{"formula": "CaMn₂P₂", "sg": "I4/mmm", "case": "(001) in-plane biaxial strain of -1%", "xc": "HSE06", "calculated E_gap [eV]": 0.00}
{"formula": "MnAl", "sg": "Pm-3m", "case": "+0.75% uniaxial strain along [111]", "xc": "LDA", "magnetization M [μB per atom]": 0.88}
{"formula": "Br₂H₂Hf₂OTe", "sg": "Pm", "xc": "SevenNet-l3i5+D3(BJ) (machine-learned potential)", "G_Hill [GPa]": 19.26, "isotropic Young's modulus in the Voigt–Reuss–Hill (VRH) scheme [GPa]": 50.85, "Poisson's ratio from the Hill-averaged bulk and shear moduli": 0.320}
{"formula": "LuI3", "sg": "P63/m", "case": "+5.4% shear strain between [0001] and [11-20]", "xc": "PBEsol+D3(BJ)", "harmonic mean of the directional hole effective masses [m_e]": 0.459}
{"formula": "NiTi₈", "sg": "I4/mmm", "xc": "SOGGA", "DOS near EF (about ±0.2 eV) [states/eV per atom]": 1.835}
{"formula": "Cd₃S₂Te₄Zn₃", "sg": "P3m1", "xc": "PET-OMat-S (machine-learned potential)", "E_form [eV per atom]": -0.48}
{"formula": "In₄La₃Y", "sg": "P4/mmm", "case": "+4.5% [100] uniaxial strain, lateral dimensions fixed", "xc": "r²SCAN", "DOS near EF (about ±0.2 eV) [states/eV per atom]": 0.530, "E_strained − E_unstrained [meV per atom]": 11.37, "σ_uniaxial (tensile > 0) [GPa]": 2.537}
{"formula": "Br₂IIn", "sg": "P6₃/mmc", "case": "keeping the TlBr₂I lattice", "xc": "MVS", "calculated smallest direct gap [eV]": 1.910}
{"formula": "GaNiSc", "sg": "P6̄2m", "xc": "SevenNet-l3i5 (machine-learned potential)", "bulk modulus K [GPa]": 105}
{"formula": "2H-CuO₂Sc", "sg": "P6₃/mmc", "xc": "M06-2X", "remark": "doubtful: the step to a band edge, which was taken from another method's bands, may not hold here", "calculated smallest direct gap [eV]": 7.051, "measured": "CuO2Sc (3-layer polytype, R-3m): optical gap 3.88 eV (powder, UV-vis absorption spectra)"}
{"formula": "SZr₃", "sg": "P6₃22", "xc": "r²SCAN", "E_form [eV per atom]": -0.87}
{"formula": "L21 Fe₂GeTi", "xc": "SevenNet-0 (machine-learned potential)", "longitudinal wave velocity of the polycrystalline aggregate [km s⁻¹]": 5.717, "shear sound speed (polycrystalline) [km s⁻¹]": 2.422, "Debye temperature ΘD from the average sound velocity [K]": 354.3}